Crystal, Symmetry, System, Functional, Remark, Result, expt.
epsilon-cobalt, "P4_132, cubic", "(110) in-plane biaxial strain of -4.5%, no out-of-plane cell relaxation", HSE06, -, total magnetic moment per atom 1.86 μB per atom, "unstrained Co (P63/mmc): saturation moment per atom = 1.72 μB (single crystal, Magnetization curves down to 2.4 K)"
Ir4AgCu, Amm2, -, PBEsol, -, bulk modulus 279 GPa, -
C8H6N2S6, P21/c, at 1.5 GPa, LDA, -, mh* (harmonic average over directions) 0.918 mₑ, -
C10H10Br6IN2P, "C2/m, monoclinic", -, r2SCAN+D4, -, formation energy -0.17 eV per atom, -
AlIn4AgSe8, "P-42m, tetragonal", -, HSE06, doubtful, mh* (harmonic average over directions) 0.989 mₑ, -
VZrHfTe6, "R3, rhombohedral", -, optB88-vdW, -, density of electronic states g(E) within roughly 0.2 eV on either side of the Fermi level 0.549 states/eV per atom; spin polarisation near the Fermi level 65.90 %; largest local magnetic moment (spin contribution) 1.671 Bohr magnetons, -
Al4OsLa, "Pmma, orthorhombic", (010) plane strained biaxially by -1.2%, MACE-MPA-0 (machine-learned potential), -, cell volume per atom 18.9 Å³/atom, -
CuInSn2O6, R3, -3% uniaxial strain along [0001], PBEsol, -, cell volume per atom 12.1 Å³/atom, -
PdNi3B2, Fmm2, +2% uniaxial strain along [100], r²SCAN, -, density of electronic states g(E) within roughly 0.2 eV on either side of the Fermi level 0.530 states/eV per atom; E_strained − E_unstrained 2.734 meV atom⁻¹; uniaxial stress (tension positive) 4.805 GPa, -
CuRuCaSi2, "I-4m2, tetragonal", (001) plane strained biaxially by -0.5%, OFR2, -, density of electronic states g(E) within roughly 0.2 eV on either side of the Fermi level 0.542 states/eV per atom; E_strained − E_unstrained 0.527 meV atom⁻¹; average in-plane stress (tensile positive) -0.786 GPa, -
LiRhNiGa, F-43m, -, PET-OMat-S (machine-learned potential), -, lowest zone-center optical phonon frequency (negative if imaginary) 183.6 cm⁻¹, -
Cd2HfTiO6, R3, -3% uniaxial strain along [0001], PBEsol, -, conduction-band effective mass 0.81 mₑ, -
In2Bi2Sb2Se9, "C2/m, monoclinic", -, HSE06+D3(BJ), -, theoretical energy gap 0.77 eV, -
AuCuRb2Cl2Br4, "I4/mmm, tetragonal", at 1 gigapascals, evGW0@PBEsol, -, theoretical energy gap 0.90 eV, -
Rh2B3, "P6_3/mmc, hexagonal", -, r²SCAN, -, theoretical energy gap 0.00 eV, -
Al5Pt4Ge, "Cmmm, orthorhombic", -, LAK, -, theoretical energy gap 0.00 eV, -
Pt3TiS3Se5, "P3m1, trigonal", -, rVV10, -, lowest zone-center optical phonon frequency (negative if imaginary) 20.98 cm⁻¹, -
Mn6S4SeTe, "Cm, monoclinic", -, r²SCAN, not the ground state, cell volume per atom 24.5 Å³/atom, -
InAl4N2P3, R3m, +2% biaxial strain in the (0001) plane, PBEsol, -, cell volume per atom 17.7 Å³/atom, -
LuLaP2, "P4/mmm, tetragonal", -, PBEsol, -, C33 201.9 GPa; C44 40.32 GPa; Poisson's ratio from the Hill-averaged bulk and shear moduli 0.231; polycrystalline longitudinal elastic wave velocity vl 4.857 km s⁻¹; polycrystalline transverse sound velocity 2.874 km s⁻¹; Debye temperature from elastic constants 330.1 K, -
Ti2KCsO12I2, "C2, monoclinic", (001) plane strained biaxially by +2.4%, evGW@r2SCAN, -, theoretical energy gap 5.58 eV, -
Rh2SrBa3O9, "P-3m1, trigonal", -, WC, -, density of electronic states g(E) within roughly 0.4 eV on either side of the Fermi level 0.481 states/eV per atom; spin polarisation near the Fermi level -42.43 %; largest local magnetic moment (spin contribution) 1.022 Bohr magnetons, -
ordered Hf0.75Zr0.25O2, "I-42m, tetragonal", (001) plane strained biaxially by +1%, LAK, doubtful, mh* (harmonic average over directions) 1.513 mₑ, -
Fe3CrLi4O8, "P2/m, monoclinic", (001) plane strained biaxially by -2.4%, PBEsol, doubtful, cell volume per atom 7.8 Å³/atom, -